{"formula": "KVBr5Cl", "sg": "Imm2", "xc": "HSE06", "cell volume per atom [Å^3/atom]": 34.5}
{"formula": "YSnSb2", "sg": "P4/mmm", "xc": "PET-OMAD-S (machine-learned potential)", "cell volume per atom [Å^3/atom]": 29.1}
{"formula": "MgZn2Sn2Se5", "sg": "R3m", "xc": "PET-OMat-S (machine-learned potential)", "cell volume per atom [Å^3/atom]": 23.1}
{"formula": "zincblende GaN", "case": "uniaxial strain ∥ [111]: +1.5%", "xc": "PBEsol", "cell volume per atom [Å^3/atom]": 11.5, "experimental value": "unstrained GaN (P63mc): volume = 11.52 Å³/atom (diffraction)"}
{"formula": "Cu2GeS2Se", "sg": "Imm2", "xc": "MACE-MPA-0 (machine-learned potential)", "cell volume per atom [Å^3/atom]": 19.8}
{"formula": "Sn2Se5", "sg": "C2/m", "xc": "HSE06", "cell volume per atom [Å^3/atom]": 30.8}
{"formula": "ordered In1.5Ga0.5Te3", "sg": "R3", "xc": "r²SCAN", "cell volume per atom [Å^3/atom]": 31.5}
{"formula": "Ba3ZnO4", "sg": "R-3c", "xc": "rigid-ion Morse (force field)", "cell volume per atom [Å^3/atom]": 18.9}
{"formula": "AgPd", "sg": "P4/nmm", "case": "4:4 superlattice", "xc": "EAM (force field)", "cell volume per atom [Å^3/atom]": 15.9}
{"formula": "ordered Sr1.5Ca0.5Pt3Zn", "sg": "R3m", "xc": "r²SCAN", "cell volume per atom [Å^3/atom]": 19.5}
{"formula": "chalcopyrite-type CuPN2", "case": "uniaxial strain ∥ [110]: +2.25%", "xc": "PBEsol", "cell volume per atom [Å^3/atom]": 9.6}
{"formula": "InGa5Al2P8", "sg": "R3m", "xc": "PET-OMAD-S (machine-learned potential)", "cell volume per atom [Å^3/atom]": 20.8}
{"formula": "BaWS4", "sg": "I41/a", "xc": "HSE06", "cell volume per atom [Å^3/atom]": 29.0}
{"formula": "K2OsO2Br2Cl2", "sg": "Fmmm", "xc": "MACE-MPA-0+D3(BJ) (machine-learned potential)", "cell volume per atom [Å^3/atom]": 26.8}
{"formula": "CaLu2Ru", "sg": "P4/mmm", "xc": "HSE06", "cell volume per atom [Å^3/atom]": 27.0}
{"formula": "InAlO3", "sg": "R3m", "case": "-3.6% biaxial strain in the (11-20) plane", "xc": "SevenNet-0+D3(BJ) (machine-learned potential)", "cell volume per atom [Å^3/atom]": 10.7}
{"formula": "ZrNi2As2", "sg": "P-3m1", "xc": "PBEsol", "cell volume per atom [Å^3/atom]": 15.7}
{"formula": "Mn3NiN", "sg": "P-4m2", "xc": "PBEsol", "cell volume per atom [Å^3/atom]": 10.4, "experimental value": "Mn3NiN (Pm-3m): volume = 11.74 Å³/atom (diffraction)"}
{"formula": "NbIrCoAl", "sg": "F-43m", "xc": "PBEsol", "cell volume per atom [Å^3/atom]": 14.1}
{"formula": "CoB", "sg": "Pnma", "case": "(010) in-plane biaxial strain of +3%", "xc": "TM", "cell volume per atom [Å^3/atom]": 7.8, "experimental value": "unstrained CoB (Pnma): volume = 7.86 Å³/atom (diffraction)"}
{"formula": "ordered Sn0.125Si0.375Ge0.5", "sg": "P3m1", "xc": "GFN1-xTB (tight binding)", "cell volume per atom [Å^3/atom]": 24.3}
{"formula": "KAgCdS2", "sg": "P2/c", "xc": "LDA", "cell volume per atom [Å^3/atom]": 24.2}
{"formula": "ordered Cd0.25Hg0.25Zn0.5S", "sg": "Cm", "case": "pressure: 2 GPa", "xc": "r²SCAN", "cell volume per atom [Å^3/atom]": 21.8}
{"formula": "TeAsCl", "sg": "P3m1", "xc": "rVV10", "cell volume per atom [Å^3/atom]": 27.6}
{"formula": "ZrVS3Se", "sg": "P3m1", "xc": "SCAN+rVV10", "cell volume per atom [Å^3/atom]": 21.3}
{"formula": "TiRuPdPt", "sg": "Pmmm", "xc": "AM05", "cell volume per atom [Å^3/atom]": 14.2}
{"formula": "GeF4", "sg": "I-43m", "case": "pressure: 6 GPa", "xc": "r2SCAN+D3(BJ)", "cell volume per atom [Å^3/atom]": 12.2}
{"formula": "In2AlAs3", "sg": "P3m1", "xc": "r²SCAN", "cell volume per atom [Å^3/atom]": 26.5}
{"formula": "Co2Si", "sg": "Fm-3m", "xc": "r2SCAN-L", "cell volume per atom [Å^3/atom]": 12.0, "experimental value": "Co2Si (Pnma): volume = 10.89 Å³/atom (diffraction)"}
{"formula": "Sr4ZnAu", "sg": "P4/mmm", "xc": "WC", "cell volume per atom [Å^3/atom]": 34.1}
{"formula": "hexagonal Mn3Ge", "case": "(0001) in-plane biaxial strain of +2.4%", "xc": "PET-OMat-S (machine-learned potential)", "cell volume per atom [Å^3/atom]": 12.4}
{"formula": "CaSn3Se4", "sg": "Pm-3m", "xc": "rVV10", "cell volume per atom [Å^3/atom]": 28.1}